Computed values

1. ordered In0.5Ga0.25Al0.25P in P-4m2: r2SCAN meta-GGA mean atomic volume 22.9 A^3/atom
2. Al4 As1 N3 in P3m1: DFT (PBEsol) mean atomic volume 13.3 A^3/atom
3. cinnabar-type HgSe: PET-MAD-S 1.6+D3(BJ) (machine-learned potential) mean atomic volume 26.7 A^3/atom; vs experiment: HgSe (F-43m): volume = 27.98 Å³/atom (diffraction)
4. La-Au-In-Ga compound LaAuInGa2 in C2: r²SCAN+SOC mean atomic volume 22.1 A^3/atom
5. RbIF6 in R-3m: PET-MAD-S 1.6 (machine-learned potential) mean atomic volume 17.5 A^3/atom
6. BaAlAuGa2 in Imm2: DFT (PBEsol) mean atomic volume 22.0 A^3/atom
7. Li3 Nb1 S3 Te1 in R3m: DFT-LDA mean atomic volume 26.9 A^3/atom
8. Hf3 S2 Se3 Te1 in P3m1, -0.8% biaxial strain parallel to (0001): r²SCAN+D3(BJ) mean atomic volume 24.8 A^3/atom
9. KS8 (potassium sulfide) in I4/mmm: HISS mean atomic volume 31.0 A^3/atom
10. Ag-Au compound Ag2Au in I4/mmm, +3% biaxial strain parallel to (001): EAM (force field) mean atomic volume 17.1 A^3/atom
11. CsAuF5 (cesium gold fluoride) in C2/m: PET-MAD-S 1.6 (machine-learned potential) mean atomic volume 18.1 A^3/atom
12. HfTiVN3 (hafnium titanium vanadium nitride) in P3m1: r²SCAN+SOC mean atomic volume 10.0 A^3/atom
13. Ir4Cd4AlB (iridium cadmium aluminum boride) in C2/m: HSE06 hybrid DFT mean atomic volume 16.5 A^3/atom
14. Li3 S3 Sc2 Te3 Y1 in P31m, +1.6% biaxial strain parallel to (10-10): PET-OMAD-S (machine-learned potential) mean atomic volume 24.6 A^3/atom
15. Au-Ag compound AuAg4 in I4/m, pressurized to 10 GPa: r²SCAN+SOC mean atomic volume 16.1 A^3/atom
16. wurtzite CdO, +4.5% biaxial strain parallel to (10-10): DFT (PBEsol) mean atomic volume 16.6 A^3/atom; vs experiment: unstrained CdO (Fm-3m): volume = 12.94 Å³/atom (diffraction)
17. Ge2 Si2 Ta1 V1 in C2/m: HSE06 hybrid DFT mean atomic volume 14.4 A^3/atom
18. Sc-Pd-Ga compound ScPdGa5 in P4/mmm: DFT (PBEsol) mean atomic volume 16.9 A^3/atom
19. LuScS2F2 in Imma: PBE0+SOC mean atomic volume 14.6 A^3/atom
20. CaTlI3 (calcium thallium iodide) in P21/m: r²SCAN+rVV10 mean atomic volume 40.9 A^3/atom
21. ordered Mg0.25Cd0.25Hg0.25Zn0.25Te in Pm: HSE06 hybrid DFT mean atomic volume 33.3 A^3/atom
22. Au1 Ge1 O5 Ta1 in C2/c: r2SCAN meta-GGA mean atomic volume 13.8 A^3/atom
23. C1 Hf1 Se1 Zr1 in P63mc: r2SCAN meta-GGA mean atomic volume 16.2 A^3/atom
24. Ge3 Hf1 O12 Sr4 in P-1: DFT (PBEsol) mean atomic volume 11.6 A^3/atom
25. SrRu2GeP in I4mm: DFT-LDA mean atomic volume 17.5 A^3/atom
26. CO2 phase I, pressurized to 2 GPa: DFT-LDA mean atomic volume 11.0 A^3/atom; vs experiment: CO2 (Pa-3) at ambient pressure: volume = 14.82 Å³/atom (150 K, diffraction)
27. PdCo3Si4 (palladium cobalt silicide) in R3: DFT (PBEsol) mean atomic volume 11.4 A^3/atom
28. Ru-Ir-Ga compound RuIrGa2 in P4/mmm: LAK mean atomic volume 14.1 A^3/atom
29. Si1 Te2 in I-42d: DFT-LDA (remark: doubtful: it relaxed to a cell whose proportions differ from the given one's by over 8%) mean atomic volume 30.4 A^3/atom
30. Ba2 Ca1 O9 Sr1 Ta2 in P-3m1: r²SCAN+D3(BJ) mean atomic volume 14.3 A^3/atom
31. ScO2 (scandium oxide) in P-1: MACE-MPA-0 (machine-learned potential) mean atomic volume 11.4 A^3/atom
32. BaNiF6 (barium nickel fluoride) in R-3m, +2% [1-100] uniaxial strain: vdW-DF3-opt2 mean atomic volume 13.6 A^3/atom